Calculated properties

- Rh2CdSi in P4/mmm: r2SCAN meta-GGA bulk elastic modulus 184 GPa
- tetragonal Cu3SnTe4 in I-42m, #121: r2SCAN+rVV10 bulk elastic modulus 58 GPa
- orthorhombic cadmium germanium nitride (CdGeN2) in Pna2_1, #33: r2SCAN meta-GGA bulk elastic modulus 163 GPa
- monoclinic Ga2GeMgO6 in P2_1/c, #14: r2SCAN meta-GGA bulk elastic modulus 157 GPa
- tetragonal strontium trisulfide (SrS3) in P-42_1m, #113: r2SCAN meta-GGA bulk elastic modulus 43 GPa
- Sr2YO3 in Immm: r2SCAN meta-GGA bulk elastic modulus 110 GPa
- orthorhombic Ni4SiY in Cmmm, #65: r2SCAN meta-GGA bulk elastic modulus 169 GPa
- triclinic Ga3InO6 in P-1, #2: r2SCAN meta-GGA bulk elastic modulus 165 GPa
- monoclinic rubidium fluorosulfite (RbSO2F) in P2_1/m, #11: r2SCAN+rVV10 bulk elastic modulus 21 GPa
- orthorhombic B6C3Nb7 in Cmmm, #65: r2SCAN meta-GGA bulk elastic modulus 296 GPa
- hexagonal AlInSe3 in P6_1, #169: r2SCAN+rVV10 bulk elastic modulus 33 GPa
- orthorhombic CoFe5Ga2 in Pbam, #55: r2SCAN meta-GGA bulk elastic modulus 166 GPa
- SrNi4Sn2 in I4/mcm: GGA-PBEsol bulk elastic modulus 116 GPa
- Ca2LaAu3 in P21/m: r2SCAN meta-GGA bulk elastic modulus 56 GPa
- cubic CaGaPt in P2_13, #198: r2SCAN meta-GGA bulk elastic modulus 65 GPa
- tetragonal GeS4Zn2 in I-4, #82: r2SCAN meta-GGA bulk elastic modulus 51 GPa
- rhombohedral As2Ga2O7Sr in R32, #155: r2SCAN meta-GGA bulk elastic modulus 68 GPa
- GdZnSbO in P4/nmm: r2SCAN meta-GGA bulk elastic modulus 72 GPa
- AlC2Ta3 MAX phase: r2SCAN meta-GGA bulk elastic modulus 238 GPa
- monoclinic Ga2O7Si2 in C2/c, #15: r2SCAN meta-GGA bulk elastic modulus 129 GPa
- orthorhombic SnTi3 in Cmcm, #63: r2SCAN meta-GGA bulk elastic modulus 110 GPa
- hexagonal MgN2Ta in P6_3/mmc, #194: r2SCAN meta-GGA bulk elastic modulus 241 GPa
- orthorhombic IrTa in Pmma, #51: r2SCAN meta-GGA bulk elastic modulus 292 GPa
- FeB-type TiSi in Pnma: r2SCAN meta-GGA bulk elastic modulus 155 GPa
- orthorhombic vanadium hemicarbide (V2C) in Pbcn, #60: r2SCAN meta-GGA bulk elastic modulus 260 GPa
- orthorhombic Rh3Si2Y in Imma, #74: r2SCAN meta-GGA bulk elastic modulus 188 GPa
- cubic Dy2FeGa6 in Fm-3m, #225: r2SCAN meta-GGA bulk elastic modulus 89 GPa
- alpha-tungsten monoboride: r2SCAN meta-GGA bulk elastic modulus 362 GPa; vs observed: bulk modulus 381 GPa (powder, radial X-ray diffraction in a diamond anvil cell to 36 GPa)
- trigonal AlGa6La2 in P-3m1, #164: r2SCAN meta-GGA bulk elastic modulus 74 GPa
- tetragonal CdMgS4Zn2 in I-42m, #121: r2SCAN meta-GGA bulk elastic modulus 68 GPa
- orthorhombic CoSi2Y in Cmcm, #63: r2SCAN meta-GGA bulk elastic modulus 133 GPa
- monoclinic scandium oxide fluoride: r2SCAN meta-GGA bulk elastic modulus 156 GPa